First-principles data

| Crystal | Space group | Theory | Remark | Result | experimental value |
|---|---|---|---|---|---|
| trigonal TaWAl$_2$N$_4$ | P3m1, No. 156 | PET-MAD-S 1.6 (machine-learned potential) | - | G$_{Hill}$ 120.3 GPa; Hill Young's modulus E$_H$ 309.2 GPa; single-crystal elastic constant C11 398.9 GPa; single-crystal elastic constant C12 159.5 GPa; single-crystal elastic constant C13 124.3 GPa; single-crystal elastic constant C33 562.3 GPa | - |
| LiMgSn | P63/mmc | PET-OMAD-S (machine-learned potential) | - | G$_{Hill}$ 16.39 GPa; Hill Young's modulus E$_H$ 42.70 GPa; single-crystal elastic constant C11 65.99 GPa; single-crystal elastic constant C12 42.48 GPa; single-crystal elastic constant C13 10.56 GPa; single-crystal elastic constant C33 69.07 GPa | - |
| trigonal ordered AlAs$_{0.5}$Sb$_{0.5}$ | P3m1, No. 156 | DFT-PBEsol | - | G$_{Hill}$ 31.88 GPa; Hill Young's modulus E$_H$ 81.37 GPa; single-crystal elastic constant C11 106.7 GPa; single-crystal elastic constant C12 41.27 GPa; single-crystal elastic constant C13 30.94 GPa | - |
| rhombohedral Al$_2$NP | R3m, No. 160 | SevenNet-0 (machine-learned potential) | - | G$_{Hill}$ 35.56 GPa; Hill Young's modulus E$_H$ 93.60 GPa; single-crystal elastic constant C11 108.0 GPa; single-crystal elastic constant C12 35.88 GPa; single-crystal elastic constant C13 81.88 GPa; single-crystal elastic constant C33 268.9 GPa | - |
| trigonal GeSSe | P3m1, No. 156 | PBE+D3(BJ) | - | G$_{Hill}$ 22.45 GPa; Hill Young's modulus E$_H$ 56.54 GPa; single-crystal elastic constant C11 128.9 GPa; single-crystal elastic constant C12 42.44 GPa; single-crystal elastic constant C13 16.12 GPa; single-crystal elastic constant C33 32.63 GPa | - |
| cubic TiCo | Pm$\bar{3}$m, No. 221 | EAM (force field) | not the ground state | G$_{Hill}$ 29.99 GPa; Hill Young's modulus E$_H$ 83.49 GPa; single-crystal elastic constant C11 132.6 GPa; single-crystal elastic constant C12 127.3 GPa; single-crystal elastic constant C44 87.65 GPa; Poisson's ratio from the Hill-averaged bulk and shear moduli 0.392 | shear modulus 54 GPa, Young's modulus 143 GPa, C11 203 GPa (rectangular parallelepiped resonance), C12 129 GPa (rectangular parallelepiped resonance), C44 68 GPa (rectangular parallelepiped resonance) |
| cubic NbN (niobium nitride) | Fm$\bar{3}$m, No. 225 | MACE-MPA-0 (machine-learned potential) | - | G$_{Hill}$ 63.72 GPa; Hill Young's modulus E$_H$ 179.8 GPa; single-crystal elastic constant C11 635.2 GPa; single-crystal elastic constant C12 184.8 GPa; single-crystal elastic constant C44 17.08 GPa; Poisson's ratio from the Hill-averaged bulk and shear moduli 0.410 | shear modulus 165 GPa (Voigt average of elastic constants measured by neutron scattering), Young's modulus 360 GPa (cubic, 298 K), C11 608 GPa (295 K, neutron scattering), C12 134 GPa (295 K, neutron scattering), C44 117 GPa (295 K, neutron scattering), Poisson's ratio 0.26 (sound velocity) |
| monoclinic Zr$_5$C$_2$N$_3$ | C2/m, No. 12 | PET-OMat-S (machine-learned potential) | - | G$_{Hill}$ 152.5 GPa; Hill Young's modulus E$_H$ 375.3 GPa; Poisson's ratio from the Hill-averaged bulk and shear moduli 0.231; longitudinal acoustic velocity (polycrystalline average) 7.926 km/s; shear sound speed (polycrystalline) 4.690 km/s; elastic Debye temperature θ$_D$ 666.3 K | - |